DFT results

AlGa4BSb6 in P3m1 was studied in PET-MAD-S 1.6 (machine-learned potential), where its elastic modulus C44 equals 30.66 GPa, its Poisson's ratio νH in the Hill approximation equals 0.242, its empirically predicted hardness HV equals 5.100 GPa, its vL (polycrystal) equals 4.308 km s⁻¹, its polycrystalline transverse sound velocity equals 2.514 km s⁻¹ and its Debye temperature from elastic constants equals 276.3 K.
AlCoMn2 in F-43m (+3% biaxial strain in the (110) plane, other dimensions held) was studied in PET-OMat-S+D3(BJ) (machine-learned potential), where its strain-induced change in total energy equals 27.37 meV/atom and its mean in-plane stress σ∥ (positive = tensile) equals 10.52 GPa.
Within r²SCAN, CdBeSSe in R3m is found to have an E_f of -0.74 eV per atom.
ZnMoO4 in I41/a (at 4 GPa) was studied in GGA-PBEsol, where its lowest q = 0 optical phonon frequency ν_opt (minus sign if imaginary) equals -69.46 cm^-1.
Mg3BN3 in P4/mmm (at 10 GPa) was studied in r²SCAN (remark: doubtful: two programs disagree under PBEsol), where its elastic modulus C12 equals 53.67 GPa.
Within r²SCAN, ZnPdSrBa in R3m is found to have a density of electronic states g(E) within roughly 0.2 eV on either side of the Fermi level of 0.661 states/eV per atom, a Drude ħω_p (rms average over x, y and z) of 2.842 eV, a Drude ħω_p (ab-plane component) of 2.838 eV, an ωp ∥ c of 2.849 eV, a ρ0λ averaged over transport directions of 31.84 10⁻¹⁶ Ω m² and a basal-plane ρλ of 31.94 10⁻¹⁶ Ω m².
NiCuScY in F-43m was studied in GGA-PBEsol, where its Debye temperature from elastic constants equals 288.6 K.
PtCo2FeN in P4/mmm was studied in TM, where its net magnetization equals 1.25 μ_B/atom.
CrTi3N4 in Pm-3m was studied in MACE-MPA-0 (machine-learned potential), where its Debye temperature from elastic constants equals 741.1 K.
alpha-CdP2 was studied in PET-OMAD-S (machine-learned potential), where its mean atomic volume equals 22.8 Å³ per atom. Experimentally, it has a volume of 23.07 Å³/atom (diffraction).
InAcSe2 in P2_1/m was studied in GGA-PBEsol, where its polycrystalline transverse sound velocity equals 2.002 km s⁻¹ and its Debye temperature from elastic constants equals 219.2 K.
RhAl in I4_1/amd (on the lattice of AlCu) was studied in SCAN, where its density of electronic states g(E) within roughly 0.2 eV on either side of the Fermi level equals 0.672 states/eV per atom and its average band velocity magnitude at EF equals 4.350 10⁵ m/s.
ScCuMnGe2 in I-4m2 was studied in LDA, where its density of electronic states g(E) within roughly 0.2 eV on either side of the Fermi level equals 0.682 states/eV per atom, its near-EF spin polarization equals 10.30 % and its maximum local spin moment equals 2.165 Bohr magnetons.
GaZn2Cu in P6_3/mmc was studied in GGA-PBEsol, where its lowest q = 0 optical phonon frequency ν_opt (minus sign if imaginary) equals 42.19 cm^-1.
HfY2As3 in P-3m1 was studied in rev-vdW-DF2, where its mean atomic volume equals 22.7 Å³ per atom.
Within optB88-vdW, WTiS2Te2 in P-6m2 (-2% uniaxial strain along [11-20]) (remark: doubtful: the cells may be in different spin or electronic states, so their differences needn't come from the stated change) is found to have a net magnetization of 0.03 μ_B/atom.
SnCd2SiAs4 in I-42m (+1.2% uniaxial strain along [100]) was studied in MACE-MPA-0 (machine-learned potential), where its lowest q = 0 optical phonon frequency ν_opt (minus sign if imaginary) equals 44.04 cm^-1.
Within GGA-PBEsol, Ba2GeTe5 in Cm is found to have a bulk modulus B0 of 24 GPa.
KCd2InTe2Se2 in Fmm2 was studied in HSE06, where its maximum phonon frequency at Γ (simulation cell) equals 214.0 cm^-1.
fluorite-type Al2Pt in Fm-3m (-3.6% uniaxial strain along [001]) was studied in HSE06, where its theoretical Eg equals 0.00 eV. Experiment gives unstrained Al2Pt (Fm-3m) a band gap of 0 eV (a metal, no gap).
Within PBEsol+D3, c-BN (+2.4% uniaxial strain along [001]) is found to have a lowest q = 0 optical phonon frequency ν_opt (minus sign if imaginary) of 1059 cm^-1.
NbOCl2Br in C2/m was studied in r2SCAN+D3(BJ) (remark: doubtful), where its mh* (harmonic average over directions) equals 3.227 m₀.
Within r²SCAN, AlAuCu6 in P-6m2 is found to have a theoretical Eg of 0.00 eV.
Within LDA, PbCr5 in Cmmm (remark: doubtful: it includes the strain energy of another functional's geometry) is found to have an E_f of 0.55 eV per atom.